Simulation summary

At the HSE06@PBE level, MoW3Te8 (space group Pmm2) (-1.5% (010) biaxial strain) shows a calculated lowest direct bandgap of 1.231 eV. In experiments on Y2O3 (Ia-3), the band gap is 5.6 eV (approximate value). At the revTPSS level, Y2O3 (space group P42/mcm) shows a calculated lowest direct bandgap of 0.589 eV. As measured, Ga2S3 (monoclinic, Cc) at ambient pressure has a band gap of 3.05 eV (single crystal, 300 K, thermoreflectance). According to HSE06@PBE, digallium trisulfide (space group Imm2) (at 2 gigapascals) has a calculated lowest direct bandgap of 2.864 eV. At the optB86b-vdW level, ZnSn2MgO4 (space group P4/nmm) (at 4 gigapascals) shows a calculated lowest direct bandgap of 1.496 eV. According to r²SCAN+rVV10, a nanosheet of Sn2SiGeSe8 (in-plane strain: +4.8%, biaxial) has a calculated lowest direct bandgap of 0.559 eV. According to HSE03, GeHfO4 (space group P321) has a calculated lowest direct bandgap of 5.446 eV. According to HSE06@PBE, Nb3Ga3N8 (space group Pm) has a calculated lowest direct bandgap of 3.334 eV. At the GW (G₀W₀@PBEsol) level, ScTaO4 (space group I-4m2) shows a calculated lowest direct bandgap of 4.530 eV. At the DFT-PBEsol level, AlSc2N3 (space group P-3m1) (under uniaxial strain of +1% in the [1-100] direction) shows a calculated lowest direct bandgap of 1.741 eV. According to DFT-HSE06, ZrSnSSe3 (space group P3m1) (+2% biaxial strain in the (0001) plane) has a calculated lowest direct bandgap of 1.666 eV. Experiment gives SrAl4O7 (C2/c) an optical gap of 5.11 eV (powder, doped with 15% Dy3+, combustion synthesis, UV absorption). At the DFT-PBE level, strontium dialuminate (space group C2/c) (under uniaxial strain of -2.4% in the [100] direction) shows a calculated lowest direct bandgap of 3.958 eV. According to HSEsol, TiHfPb2O6 (space group R3m) has a calculated lowest direct bandgap of 4.177 eV.